compound & space group & case & theory & remark & result & measured \\
\hline
6-atom Sb nucleus on an Ir(111) substrate & - & lowest form found, unreacted with the surface & RPBE & the same calculation in r2SCAN+rVV10 missed its lab check; a larger cell may hold a lower, longer shape & Eb/n relative to isolated adatoms (positive = attractive) -0.27 eV; single-atom removal energy, referenced to an isolated adatom on the surface -0.73 eV; E_bind per atom, free-atom reference (positive = stable) 3.71 eV; dissociation energy into adsorbed 4-atom and 2-atom clusters -0.97 eV; dissociation energy into adsorbed 3-atom and 3-atom clusters -1.10 eV & - \\
rhombohedral LaAlO3 & R-3c & Pt on La's site & DFT-r2SCAN & - & platinum Bader net charge at a total defect charge of +3 1.55 e; platinum Bader net charge at a total defect charge of +1 1.46 e; platinum Bader net charge at a total defect charge of 0 1.17 e; platinum Bader net charge at a total defect charge of -1 0.81 e; platinum Bader net charge at a total defect charge of -2 0.46 e; platinum Bader net charge at a total defect charge of -3 0.03 e & - \\
dried non-crystalline SiO2 with strained, surface-exposed Si and free OH at an areal density of 1.4 nm⁻² & - & Zr atom (bonded to 3 N and 5 C, and to O of the surface) of intact adsorbed ZrCp(NMe2)3, coverage 0.69 per nm² & r2SCAN+rVV10 & one small patch, and a learned potential made the glass; the surface is metastable, as it has a lower form; partly dissociated, with a bond stretched by over 18%; at best metastable, as a reacted form is lower & length of the shortest zirconium–nitrogen bond 2.04 Å; longest Zr-N bond distance 2.52 Å; length of the shortest zirconium–carbon bond 2.51 Å; longest Zr-C bond distance 2.58 Å; adsorbate–surface Zr–O bond length 2.07 Å; vertical offset Δz from the highest non-H atom of the pre-adsorption surface 1.4 Å & - \\
(100) surface of molybdenum, initially bare, with 7.6 nitrogen atoms added per square nanometer & - & recoil ejection of N from the surface, kick along the outward normal to the N atom, which has 4 N-Mo bonds to the surface and lies 0.03 Å below the highest atom, 0.79 nm² cell at 0 K, one trajectory after a recoil of 7.563 eV & r2SCAN molecular dynamics & - & mag. moment on the N (atomic spheres, 5.42 fs) 0.00 μB; mag. moment on the N (atomic spheres, 11.67 fs) 0.00 μB; mag. moment on the N (atomic spheres, 18.35 fs) 0.92 μB; mag. moment on the N (atomic spheres, 29.52 fs) 1.49 μB; mag. moment on the N (atomic spheres, 44.87 fs) 1.71 μB; mag. moment on the N (atomic spheres, 64.52 fs) 1.82 μB & - \\
gaseous TaF5(py) & - & name: pentafluoro(pyridine)tantalum & binary-encounter-Bethe (BEB) theory on G0W0 levels//ωB97X-D3(BJ) & not checked against measurements & total ionisation cross section σ_ion for 12 eV electrons 0.154 Å²; total ionisation cross section σ_ion for 15 eV electrons 1.06 Å²; total ionisation cross section σ_ion for 20 eV electrons 4.86 Å²; total ionisation cross section σ_ion for 30 eV electrons 11.7 Å²; total ionisation cross section σ_ion for 50 eV electrons 18.5 Å²; total ionisation cross section σ_ion for 70 eV electrons 21.0 Å² & - \\
bare β-Si3N4 (10-10) surface & - & surface N atom (bonded to 3 Si; 2.0 Å below the adsorbate-free surface's top heavy atom; N-Si 1.75 to 1.77 Å) beside intact adsorbed Hf(NMe2)4, coverage 0.76 per nm² & PBEsol ΔSCF on r2SCAN+rVV10 geometries & its lab check passed, but had no case like this; at best metastable, as a reacted form is lower; a bond of the surface opens & N 1s core ionization energy (relative to the vacuum level of the surface with no adsorbate, calibrated using one experimental peak) 403.42 eV; XPS chemical shift of N 1s from the substrate component -0.24 eV & - \\
clean Si(001)-2×1 & - & band of the bend of SiH bonded to three Si (2 modes per cell) at the reacting site after the step SiH4(g) → SiH3* + H* (at neighbouring atoms of two dimers in one row (bare Si and bare Ge)), 2.4 nm² cell & r2SCAN+rVV10 & not checked against measurements; the product may have lower forms & infrared band strength per cell for out-of-plane polarisation 0.0 km/mol & - \\
4H-carborundum & #186 & vanadium on the silicon site paired with aluminum on the silicon site, 4H polytype, charge -1, spin 1/2, on the hexagonal site of Si and the quasi-cubic site of Si, about Cs symmetry & r2SCAN on HSE06 geometries & - & total spin-up minus spin-down population of the Al atoms 0.00 electrons; total spin-up minus spin-down population of the C atoms -0.06 electrons; total spin-up minus spin-down population of the Si atoms 0.08 electrons; total spin-up minus spin-down population of the V atoms 0.98 electrons & - \\
a-Ga-Zn-O (cation ratio Ga:Zn = 2:1) & - & O atom (bonded to 3 Ga at 1.88 Å), defect-free, quenched sample 3 & DFT-r2SCAN & such values missed their lab check; a learned potential made the glass & electric quadrupole coupling constant C_Q of the O-17 nucleus 5.81 MHz; electric-field-gradient (EFG) asymmetry η 0.30 & - \\
monoclinic Cu6Sn5 & #15 & η′-phase structure, axes b < c < a, β = 98° & DFT-r2SCAN & - & a 11.000 Å; lattice constant b 7.286 Å; lattice parameter c 9.801 Å; β angle 98.49 degrees & a = 11.022, b = 7.282, c = 9.827 Å (on the paper's own axes) \\
beta-Ga2O3 & C2/m & Fe on Ga's site next to Zn on Ga's site, charge -1, spin 5/2, on the Ga site with 4 O at a mean 1.84 Å and the Ga site with 6 O at a mean 2.00 Å, about C1 symmetry, nucleus: O with 2 Ga at 1.83 Å and 1 Fe at 1.97 Å, 1.97 Å from the atom with the most spin & DFT-HSE06 & - & ¹⁷O A-tensor eigenvalue of smallest magnitude -12.6 MHz; ¹⁷O A-tensor eigenvalue of intermediate magnitude -15.0 MHz; oxygen-17 hyperfine interaction tensor eigenvalue farthest from zero -19.7 MHz; A_iso^core(¹⁷O) 2.38 MHz & - \\
tetragonal (P42/nmc) phase of Hf0.5Zr0.5O2 doped with Li on 6.25% of cation sites, with 4.69% of the O sites vacant for charge compensation & - & stress-free, one quasi-random Hf15Zr15Li2O61 cell & HSE06 on r2SCAN+rVV10 geometries & not checked against measurements; the tetragonal cell is distorted, and is tetragonal only on average; nearer to cubic than to tetragonal & calculated band-gap energy (counting any defect levels) 5.5 eV & - \\
self-trapped holes (a peroxide at charge +2) in amorphous Ga-Zn oxide (Ga:Zn = 1:5) & - & on atoms within a few Å of an O site at the top of the valence band, originally bonded to Ga at 1.89 Å, Zn at 2.02 Å, Zn at 2.08 Å, Zn at 2.16 Å, Fermi level at the conduction band minimum, against the perfect film & HISS & a learned potential made the glass; not checked against measurements, and a related check on crystals missed; one site in one model & E_f (q = +2) 3.66 eV & - \\
monoclinic HfO2 & P21/c & Ti on Hf's site next to interstitial O, charge +1, spin 1/2, about C1 symmetry, nucleus: Hf with 8 O at 2.04 to 2.75 Å, 2.75 Å from the atom with the most spin & r2SCAN on HSE06 geometries & - & spin-up minus spin-down electron count in the atom's Voronoi cell -0.002 electrons & - \\
reaction Ru(PhEt)(chd)(g) → Ru(s) + PhEt(g) + chd(g) & - & PhEt: ethylbenzene, chd: 1,3-cyclohexadiene & ωB97M-V with measured sublimation enthalpies & this method missed its lab check & reaction enthalpy at 298 K -1.12 eV & - \\
nitrogen diffusion toward the stepped Rh(211) surface from below & - & 1.4 N atoms/nm², from its most stable site 2.15 to 4.3 Å deep to that up to 2.15 Å deep & RPBE on rescaled rev-vdW-DF2 geometries & the same calculation in rev-vdW-DF2 missed its lab check & overall ΔE‡ (no ZPE correction) 1.07 eV & - \\
amorphous indium gallium zinc oxide with an atomic ratio of In:Ga:Zn = 3:2:1 & - & O atom (bonded to 2 In and 2 Ga at 1.86 to 2.18 Å), defect-free, quenched sample 5 & HSE06 on r2SCAN geometries & such values missed their lab check; a learned potential made the glass & electric quadrupole coupling constant C_Q of the O-17 nucleus -1.99 MHz & - \\
gallium mononitride (GaN) & - & arsenic–arsenic complex (As_N–As_N), net spin 1 μB at charge +1 and 0 μB at charge 0 & DFT-r2SCAN & such values missed their lab check & emission linewidth at 0 K for electron capture by the +1 charge state 0.36 eV & - \\
cubic diindium trioxide & - & vacancy–zinc complex (V_In–Zn_In), on the In site with 6 O neighbours at a mean 2.18 Å and the In site with 6 O neighbours at a mean 2.19 Å, net spin 4 μB at charge +2 and 3 μB at charge +1 & DFT-r2SCAN & the same atoms are lower as another defect; the spin is unsure; one charge would lose its carrier to a band; such energies were too low in their lab check & vertical emission energy for radiative electron capture at charge state +2 1.48 eV & - \\
a-In-Ga-O (cation ratio In:Ga = 2:1) & - & O atom (bonded to 4 In; 2.63 Å from the defect) at an O vacancy holding one H (charge -1; as H on metal; the missing O was bonded to 4 In; nearest metals In at 2.1 Å, In at 2.2 Å, In at 2.3 Å, In at 2.4 Å and Ga at 2.7 Å) & DFT-r2SCAN & not checked against measurements; a learned potential made the glass; it may ionize in a larger cell; metals trap two of the electrons, and in HSE06 such forms are almost never as stable as charge +1; without the cell's charged background, about 0.2 eV higher per unit of positive charge; with the core hole its sign may differ & initial-state O 1s core-level shift (CLS) from the mean O binding energy in the defect-free film -0.35 eV; initial-state O 1s core-level binding energy shift relative to the same atom in the defect-free structure -0.08 eV & - \\
amorphous GeSe2 & - & one CO2 molecule, at one cell's lowest site, centred 2.96 Å from the nearest atom of the undisturbed glass, closest contact O to Se 3.05 Å, at rest & r2SCAN+rVV10 & a learned potential made the glass & harmonic vibrational frequency of the guest's highest mode with the glass atoms frozen 2390 1/cm; 2nd highest harmonic vibrational wavenumber of the guest in the rigid glass 1350 1/cm; harmonic vibrational frequency of the guest's 3rd highest mode with the glass atoms frozen 610 1/cm; 4th highest harmonic vibrational wavenumber of the guest in the rigid glass 590 1/cm; 5th highest harmonic vibrational wavenumber of the guest in the rigid glass 160 1/cm; 6th highest harmonic vibrational wavenumber of the guest in the rigid glass 120 1/cm & - \\
3R-moly disulfide & #160 & iridium on the molybdenum site & r2SCAN+rVV10 & this charge state isn't settled & iridium Bader net charge at a total defect charge of -1 0.32 e & - \\
cubic yttrium sesquioxide & #206 & vacancy–zirconium complex (V_Y–Zr_Y), charge -1, spin 1/2, on the Y site with 6 O at a mean 2.28 Å and the Y site with 6 O at a mean 2.28 Å, about C1 symmetry, nucleus: O with 3 Y at 2.28 to 2.40 Å, with the most spin & r2SCAN on HSE06 geometries & this charge is never the stable one; in a test radical the isotropic part was over 25% off the all-electron value & ¹⁷O A_iso -85.2 MHz; ¹⁷O anisotropic HFCC A_aniso (A∥ = A_iso + 2A_aniso) -114 MHz & - \\
hydroxyl-terminated α-Al2O3(0001) at a bridging OH coverage of 15.3 nm⁻² & - & C atom (in C9H24N3Zr; bonded to 3 H and N; one of 3 alike) of the adsorbed product of the step O-H* + Zr(NEtMe)4 → O-Zr(NEtMe)3* + HNEtMe, coverage 0.73 per nm² & r2SCAN on r2SCAN+rVV10 geometries & the product may have lower forms & Bader charge on C in the ground state 0.37 e; atoms-in-molecules (AIM) charge on C with the core vacancy present and its charge counted -0.76 e; Bader electron gain ΔN of the adsorbate in response to core ionization (overestimates the transferred charge) 0.11; initial-state C 1s CLS range over like atoms (max − min) 0.28 eV & - \\
breaking of the Al-P bond in a cluster model of AlP, AlCl2(H2O)-PH2, on reaction with OH⁻ in the aqueous phase & - & 3 further explicit waters, etchant at 1 mol/L, hydrolysis & ωB97M-V/SMD//B3LYP-D4 & this method missed its lab check; includes the metal's uptake of water; the metal may hold too few waters & ΔEel(separated reactants → reactant complex) -148.3 kJ/mol; electronic energy of the transition state relative to the separated reactants (Al-P breaks and H transfer) -100.6 kJ/mol; electronic energy of the post-reactive complex measured from the reactants at infinite separation -217.3 kJ/mol & - \\
cubic copper (Cu) & #225 & substitutional Ag-P pair (both on Cu sites), 108-site supercell, 3.61 Å apart, on lattice sites 3.57 Å apart, sharing 4 host neighbours & DFT-r2SCAN & - & change in relaxation volume upon pair formation -0.2 Å3; maximum host-atom displacement 0.08 Å; Bader charge on Ag -0.17 e; minimum Ag-Cu distance 2.58 Å; displacement of Ag from the ideal lattice site 0.03 Å; Bader charge on P -0.57 e & - \\
α-AlF3 (01-12) surface with one additional AlF3 unit on it & - & reaction Al(N2H4)* + 3 F* → AlF3(N2H4)(g) at the added Al atom (originally bonded to 5 F), 1.92 nm² cell & ωB97M-V//r2SCAN+rVV10 & not checked against measurements; a state may be metastable & energy change on desorption of the etch product 3.68 eV & - \\
hydroxyl-covered monoclinic ZrO2(001) with a bridging OH density of 7.5 × 10¹⁴ cm⁻² & - & O atom (in Cl2HHfO; bonded to H and Hf, and to Zr of the surface) of the adsorbed product of the step O-HfCl3* + H2O → O-HfCl2(OH)* + HCl (earlier: HfCl4 binds at O-H and loses Cl as HCl), coverage 0.93 per nm² & PBEsol ΔSCF on r2SCAN+rVV10 geometries & its lab check passed, but had no case like this; the product may have lower forms & O 1s core ionization energy (relative to the vacuum level of the surface with no adsorbate, calibrated using one experimental peak) 536.99 eV; XPS chemical shift of O 1s from the substrate component 1.86 eV & - \\
InGaZnO4 quenched into the amorphous state at 3 K ps⁻¹ & - & Ga atom (bonded to 4 O; 2.44 Å from the defect) at interstitial H (charge -1; as a hydroxyl; nearest metals Ga at 2.4 Å, Ga at 2.4 Å, Zn at 2.6 Å, Ga at 3.2 Å and Ga at 3.3 Å) & DFT-r2SCAN & such values missed their lab check; a learned potential made the glass; it may ionize in a larger cell; metals trap two of the electrons, and in HSE06 such forms are almost never as stable as charge +1 & quadrupole interaction constant C_Q of the ⁷¹Ga nucleus 19.5 MHz; electric-field-gradient (EFG) asymmetry η 0.62 & - \\
hexagonal aluminium nitride (AlN) & #186 & sodium on the aluminum sublattice at a threading mixed dislocation with b = 1/3⟨11-23⟩, Burgers vector 1/3⟨11-23⟩, line along [0001], glide plane (1-100), lowest core structure found, one defect per 10.0 Å of line & DFT-r2SCAN & - & nearest-neighbour distance of Na in the bulk, charge state -2 2.18 Å; Löwdin charge of Na in the bulk, charge state -2 0.81 e & - \\
V_C near the interface of SiO2 on the polar faces of 4H-SiC, model 3 & - & 3.2 Å into the 4H-SiC from interface 2, the C face, (000-1), of 4H-SiC against SiO2, at a site bonded to 4 Si & DFT-HSE06 & one site in one model; a metastable level; the carrier is trapped on other atoms nearby; involves a charge that breaks a bond of the interface's own; this method missed its lab check & vertical transition level for charge -1 to -2 above the VBM of 4H-SiC 3.00 eV; E_relax after vertical transition (-1 → -2) 0.50 eV; vertical transition level for charge -2 to -1 above the VBM of 4H-SiC 2.03 eV; E_relax after vertical transition (-2 → -1) 0.47 eV; configuration coordinate displacement ΔQ for the -1/-2 transition 1.2 amu^½ Å & - \\
cubic gold dialuminide (AuAl2) & #225 & P_i diffusion, at rest P takes a site of Au and pushes that atom out & r2SCAN+rVV10 on rescaled r2SCAN geometries & not checked against measurements; the lowest interstitial has a host atom off its site, which may take a high barrier to reach; in the undisturbed crystal it would dissolve less, bind to vacancies more strongly and perhaps move faster; reaching this path from the most stable site may cost more & activation barrier for 3D migration neglecting zero-point vibrational energy 1.17 eV; energy barrier to diffusion in 3D with zero-point vibrational energy from r2SCAN 1.17 eV & - \\